Simulation summary

Task: estimate the PBEsol result for rhombohedral Sb (space group R-3m, No. 166) (3 GPa).
Answer: Tm 725.5 K
Experiment gives Sb (R-3m) at ambient pressure a melting point of 904 K (CRC Handbook value).

Task: estimate the PBEsol result for HfZr2TiO8 (space group P-42m) (remark: doubtful).
Answer: hole conductivity effective mass (directional harmonic mean) 2.281 m0

Task: estimate the PBE result for CdZn5S6 (space group P3m1, No. 156).
Answer: a 3.897 Å, c lattice constant 19.25 Å, mass density 4.141 g/cc, mean NN distance 2.369 Å, minimum distance from Cd to its nearest neighbors 2.501 Å and longest center-to-vertex distance in the Cd coordination polyhedron 2.551 Å

Task: estimate the rev-vdW-DF2 result for MoSeTe (space group P-3m1, No. 164) (-2.4% equibiaxial strain in (0001)).
Answer: a 3.336 Å, c lattice constant 13.72 Å, mass density 7.596 g/cc, mean NN distance 2.595 Å, minimum distance from Se to its nearest neighbors 2.538 Å and longest center-to-vertex distance in the Se coordination polyhedron 2.538 Å

Task: estimate the PBE0@PBE result for Ga2Te3 (space group Cc, No. 9).
Answer: theoretical Eg^dir 2.006 eV

Q: What does GFN1-xTB (tight binding) give for PbSi2N4 (space group I-42d, No. 122)?
A: The G_VRH is 64.64 GPa, the E_Hill is 167.3 GPa, the elastic tensor component C11 is 201.0 GPa, the elastic tensor component C12 is 101.1 GPa and the elastic tensor component C13 is 104.2 GPa.

Q: What does PBE+D3(BJ) give for WSSe (space group P-6m2, No. 187)?
A: The mean NN distance is 2.473 Å, the a is 3.214 Å, the c lattice constant is 12.46 Å and the ⟨dNN⟩ (W site, 6-fold coordination) is 2.473 Å.

Task: estimate the r2SCAN+D3(BJ)-ATM result for HfNbTi2O8 (space group Cmm2, No. 35) (+4.5% shear, axes [100] and [001]) (remark: doubtful).
Answer: mean density of states in a window of roughly ±0.4 eV centred on EF 0.294 states/eV per atom and degree of spin polarisation around EF 70.57 %